Simulation summary

HISS+SOC predicts that a (11-20) film of YScAu2Ga2 (about 9 Å thick, with Ag for the outermost Au) has a theoretical electronic band gap of 0.00 eV. HSEsol gives tungsten molybdenum oxide (WMoO₆) (Pm) a theoretical electronic band gap of 2.68 eV. HSE06 predicts that Ba4InO (I41/a) has a theoretical electronic band gap of 0.00 eV. HSE06 predicts that intermetallic Ti₆Ta₂Mo (P-3) has a theoretical electronic band gap of 0.00 eV. HISS predicts that a (1 0 0)-oriented surface of indium gallium arsenide (In₄GaAs₅) (I-4) (d_slab = 9.5 Å) has a theoretical electronic band gap of 1.43 eV. Experimentally, In0.8Ga0.2As (alloy, zinc blende, F-43m) has a band gap of 0.55 eV (film, 77 K, photoluminescence). PBEsol predicts that the (100) surface of Cr5Co (Cmmm) (5.9 Å film) (remark: doubtful) has a theoretical electronic band gap of 0.00 eV. optB88-vdW gives Na2Li2PbSb2 (R-3m) a theoretical electronic band gap of 0.74 eV. r2SCAN predicts that tin dichloride (C2/m) has a theoretical electronic band gap of 2.30 eV. As measured, SnCl2 (Pnma) has a band gap of 3.9 eV (300 K, diffuse reflectance). r2SCAN gives intermetallic CaSrZnBi₂ (Cmc2₁) a theoretical electronic band gap of 0.22 eV. HISS predicts that a (1 0 1)-oriented surface of yttrium scandium tin oxide (Y₂Sc₄Sn₃O₂) (I4/mmm) (d_slab = 8.5 Å) has a theoretical electronic band gap of 0.00 eV. HSE06 predicts that Al₅AsSe₄ (Immm) has a theoretical electronic band gap of 0.00 eV. BLYP predicts that the (010) surface of LiLa2O3H (Immm) (9.3 Å film) has a theoretical electronic band gap of 2.02 eV. HSE06 predicts that a (1 0 1)-oriented surface of intermetallic V₅Cr₄Ni (P4/mmm) (d_slab = 8.5 Å) has a theoretical electronic band gap of 0.00 eV. HISS predicts that intermetallic Au₃Sn₂Bi₂ (C2/m) has a theoretical electronic band gap of 0.00 eV. PBEsol+DMFT predicts that titanium indium nitride (Ti₆In₂N) (Fm-3m) has a theoretical electronic band gap of 0.00 eV. LDA gives LiBSe2 (I-42d) a theoretical electronic band gap of 1.92 eV.